Computed values

We ran PET-OMAD-S (machine-learned potential) on Pb₂HfTiO₆ (P4/mmm) (at p = 3 GPa) and found that its volume is 12.8 Å³ per atom.
In experiments on LiBiO2 (Ibam), the volume is 14.51 Å³/atom (diffraction). We ran PBE on LiBiO₂ (R3̄m) and found that its volume is 13.8 Å³ per atom.
In the lab, LaMnSi2 (Cmcm) shows a volume of 18.86 Å³/atom (293 K, diffraction). When LaMnSi₂ (Cmcm) is calculated with PBE, the volume is 18.6 Å³ per atom.
In the lab, InN (P63mc) shows a volume of 15.39 Å³/atom (diffraction). When zinc-blende InN is calculated with PW91, the volume is 15.9 Å³ per atom.
When Fe₂PtNi₉ (P4/mmm) (+1% uniaxial strain parallel to [100]) is calculated with PBE, the volume is 11.5 Å³ per atom.
When CdMnSeTe (Cm) (-1.5% uniaxial strain parallel to [100]) is calculated with SevenNet-l3i5 (machine-learned potential), the volume is 30.6 Å³ per atom.
We ran PBE on Zn₄SSe₂Te (P3m1) ((0001) biaxial strain, ε = +2.4%) and found that its volume is 25.0 Å³ per atom.
Measurements on AlN (P63mc) find a volume of 10.43 Å³/atom (diffraction). When layered hexagonal AlN (P6₃/mmc) is calculated with PET-OMat-S (machine-learned potential), the volume is 9.9 Å³ per atom.
When K₃ScCl₆ (Fm3̄m) is calculated with AM05, the volume is 32.2 Å³ per atom.
We ran PET-OMAD-S (machine-learned potential) on MgZrOs2C4 (P4mm) and found that its volume is 11.9 Å³ per atom.
We ran CHGNet 0.3.0 (machine-learned potential) on InTaO₃ (R32) and found that its volume is 15.2 Å³ per atom.
We ran PBE on MoGeSi (I4mm) ((001) biaxial strain, ε = +1%) and found that its volume is 14.7 Å³ per atom.
We ran MACE-MPA-0 (machine-learned potential) on BiMn₂VO₇ (Cm) ((001) biaxial strain, ε = -1%) and found that its volume is 12.7 Å³ per atom.
When AuLi3 (Fm-3m) is measured, the volume is 15.64 Å³/atom (diffraction). We ran PBEsol on AuLi₃ (P4/mmm) and found that its volume is 19.2 Å³ per atom.
Experimentally, GeTe (Fm-3m) has a volume of 26.81 Å³/atom (diffraction). We ran PBEsol on rhombohedral GeTe and found that its volume is 26.2 Å³ per atom.
We ran PBE on YLuSc2O6 (P-6m2) and found that its volume is 13.5 Å³ per atom.
We ran SevenNet-l3i5 (machine-learned potential) on TiReSi (P6̄2m) and found that its volume is 14.5 Å³ per atom.
Measurements on unstrained PtAl2 (Fm-3m) find a volume of 17.20 Å³/atom (diffraction). We ran r2SCAN on PtAl₂ (I4/mmm) ((001) biaxial strain, ε = -1%) and found that its volume is 14.8 Å³ per atom.
In experiments on AgInSe2 (I-42d), the volume is 27.27 Å³/atom (diffraction). We ran r2SCAN on chalcopyrite AgInSe2 (I-42d) and found that its volume is 28.1 Å³ per atom.
When Ga5AlN6 (P3m1) (+2.4% biaxial strain in the (0001) plane) is calculated with PBE, the volume is 12.1 Å³ per atom.
We ran PBE on NiAl₄ (C2/m) and found that its volume is 14.6 Å³ per atom.
When WMoN2 (P-3m1) (at 4 GPa) is calculated with r2SCAN, the volume is 10.0 Å³ per atom.
We ran MACE-MPA-0 (machine-learned potential) on MgPtAgGa (F4̄3m) and found that its volume is 16.5 Å³ per atom.
We ran PET-OMat-S (machine-learned potential) on Sc₅Al₂N₇ (R3̄m) ((0001) biaxial strain, ε = +1%) and found that its volume is 10.8 Å³ per atom.